DFT results

WC predicts that Li₂CuBi intermetallic in Fm3̄m (at 12 GPa) has an average volume per atom of 14.0 Å³ per atom.

MACE-MPA-0 (machine-learned potential) predicts that Hf₂ZrTi₂N₅ (hafnium zirconium titanium nitride) in Imm2 (-0.8% biaxial strain in the (100) plane) has an average volume per atom of 11.0 Å³ per atom.

MEAM (force field) predicts that Fe₃Co₅ intermetallic in Amm2 (-1.2% biaxial strain in the (001) plane) has an average volume per atom of 11.3 Å³ per atom.

DFT-PBEsol gives B2 YCu (at 4 GPa) an average volume per atom of 19.2 Å³ per atom.

MACE-MPA-0+D3(BJ) (machine-learned potential) gives SnSSe in P2/m (+2% uniaxial strain along [001]) an average volume per atom of 24.1 Å³ per atom.

DFT-PBEsol gives AuCuO (gold copper oxide) in Cmme (remark: doubtful) an average volume per atom of 14.8 Å³ per atom.

SevenNet-0 (machine-learned potential) predicts that GeSi2 in C2/m has an average volume per atom of 21.4 Å³ per atom.

DFT-PBEsol gives ordered InP₀.₄As₀.₆ in R3m an average volume per atom of 27.1 Å³ per atom.

In the lab, InN (P63mc) shows a volume of 15.39 Å³/atom (diffraction). DFT-PBE predicts that indium nitride (InN) in F4̄3m has an average volume per atom of 16.0 Å³ per atom.

DFT-PBE gives LaAlPb in I41md an average volume per atom of 28.5 Å³ per atom.

DFT-PBE predicts that Pb2SnTiO6 in Pmm2 (-0.8% biaxial strain in the (001) plane) has an average volume per atom of 14.9 Å³ per atom.

GFN1-xTB (tight binding) predicts that ordered Si₀.₅Sn₀.₅ in I2₁2₁2₁ (remark: doubtful: it relaxed to a cell whose proportions differ from the given one's by over 8%) has an average volume per atom of 25.3 Å³ per atom.

DFT (r2SCAN) predicts that Ba₄Hf₃ZrS₁₂ (barium hafnium zirconium sulfide) in P1̄ has an average volume per atom of 24.7 Å³ per atom.

Experiment gives unstrained Zn3In2S6 (P3m1) a volume of 22.29 Å³/atom (diffraction). DFT (LDA) predicts that Zn₃In₂S₆ (zinc indium sulfide) in P3m1 (+3.6% biaxial strain in the (0001) plane) has an average volume per atom of 21.1 Å³ per atom.

CHGNet 0.3.0 (machine-learned potential) gives InGaPSb in Pmm2 (-1.6% biaxial strain in the (001) plane) (remark: doubtful: it relaxed to a cell whose proportions differ from the given one's by over 8%) an average volume per atom of 27.1 Å³ per atom.

DFT-PBE gives Ti₂NbMoC₄ (titanium niobium molybdenum carbide) in R3m an average volume per atom of 10.5 Å³ per atom.

PBEsol+D3(BJ) gives ordered InSb₀.₅As₀.₅ in P4̄m2 (at 6 GPa) an average volume per atom of 28.2 Å³ per atom.

DFT-PBE predicts that LaTiFe₄Si₄ (lanthanum titanium iron silicide) in C2/m (+3% uniaxial strain along [010]) has an average volume per atom of 14.8 Å³ per atom.

DFT (r2SCAN) predicts that Ga₂AlP₃ (gallium aluminum phosphide) in P3m1 has an average volume per atom of 20.4 Å³ per atom.

MACE-MPA-0 (machine-learned potential) gives Nb₈C₃N₅ in Amm2 (+0.75% uniaxial strain along [010]) an average volume per atom of 11.2 Å³ per atom.

MACE-MPA-0 (machine-learned potential) predicts that TiZr₂S₆ (titanium zirconium sulfide) in Immm (remark: doubtful: it relaxed to a cell whose proportions differ from the given one's by over 8%) has an average volume per atom of 19.4 Å³ per atom.

MACE-MPA-0+D3(BJ) (machine-learned potential) predicts that AsNbO4 in Pnna has an average volume per atom of 13.8 Å³ per atom.

DFT (LDA) predicts that Ni₂AgSn intermetallic in Fm3̄m (+1.5% uniaxial strain along [111]) has an average volume per atom of 13.8 Å³ per atom.

DFT (r2SCAN) gives ZnHgSSe in Pmm2 (-3% biaxial strain in the (001) plane) an average volume per atom of 23.7 Å³ per atom.

DFT (r2SCAN) gives B2 cesium bromide (at 2 GPa) an average volume per atom of 36.6 Å³ per atom.

PET-MAD-S 1.6 (machine-learned potential) gives B2 W₀.₅Mo₀.₅ (+1.5% biaxial strain in the (001) plane) an average volume per atom of 16.2 Å³ per atom.

DFT-PBEsol gives Ni₃Ag₃Al₂ intermetallic in R3m (at 20 GPa) an average volume per atom of 12.3 Å³ per atom.

DFT (r2SCAN) predicts that TaNb₃As₂P₂ in Pmm2 (-1.2% biaxial strain in the (001) plane) has an average volume per atom of 16.5 Å³ per atom.

When Nb (Im-3m) is measured, the volume is 17.98 Å³/atom (diffraction). RPBE gives hcp niobium an average volume per atom of 19.1 Å³ per atom.

DFT (r2SCAN) gives PtSTe in F4̄3m an average volume per atom of 25.2 Å³ per atom.

DFT-PBEsol predicts that Cs2K3NaO2Te in P-4m2 has an average volume per atom of 34.8 Å³ per atom.

DFT-PBE predicts that HgZn₂Sn intermetallic in F4̄3m has an average volume per atom of 21.8 Å³ per atom.